Computed values

[PBE0] F1 H1 [Cmc21]: calculated band gap = 11.0 eV
[DFT (r2SCAN)] Cl5 Rb1 [I4/mmm]: optical permittivity ε_opt = 2.81
[DFT (r2SCAN)] K1 Sb1 Te2 [R-3m]: mean atomic volume = 36 Å^3/atom
[DFT (PBEsol)] Mn2 Si2 Tb1 [I4/mmm]: enthalpy of formation = -0.6 eV/atom
[r2SCAN, harmonic] Ba1 Bi1 Cs1 [Pnma], element: Ba: lowest zone-centre optical mode frequency calculated with r2SCAN (negative if imaginary) = 29 cm-1, highest Γ-point phonon frequency without LO-TO splitting (r2SCAN) = 95 cm-1, lowest cell-doubling phonon frequency (r2SCAN, negative if imaginary) = 18 cm-1, max. imag. phonon freq. (r2SCAN, listed as negative, 0 if none) = 0 cm-1, highest lattice vibrational frequency from the r2SCAN meta-GGA = 104 cm-1, ⟨ω_ph⟩ (r2SCAN) = 57 cm-1
[hybrid DFT (HSE06)] Dy1 P2 Se6 Tl1 [P21] (remark: 4f levels left out): calculated band gap = 2.1 eV; vs measured: band gap 2.03 eV (powder, diffuse reflectance)
[hybrid DFT (HSE06)] As2 Ba1 In1 Na1 [Cmc21]: enthalpy of formation = -0.8 eV/atom
[DFT (r2SCAN)] Ge1 Pt2 [Fm-3m]: total magnetic moment per atom = 0.0 μB per atom
[r2SCAN+rVV10] Ba2 Cl1 La1 N2 [Pc]: density = 5.53 g/cm^3, cohesive energy per atom = 4.87 eV/atom
[DFT (r2SCAN)] NbCu2Ga5 [I4/mmm]: density = 8.08 g/cm^3, energy relative to competing phases = 122 meV atom⁻¹, cohesive energy per atom = 3.66 eV/atom, total DOS at the Fermi energy = 0.34 per eV per atom
[a learned potential, on a structure that the potential relaxed and DFT didn't] As4 Ir2 Rb1 [I4/mmm]: volume of the MLFF-optimized structure without DFT optimization = 22.92 Å^3/atom, energy of formation ΔE_f from a machine-learned interatomic potential at the geometry optimized with that potential rather than DFT = -0.180 eV/atom, ML-potential decomposition energy (negative if stable, structure relaxed by the potential and not by DFT) = 335 meV atom⁻¹
[PBEsol with the coupling to phonons] Bi1 S4 Ta2 [R-3m]: Sommerfeld coefficient = 11.41 mJ/(mol K²)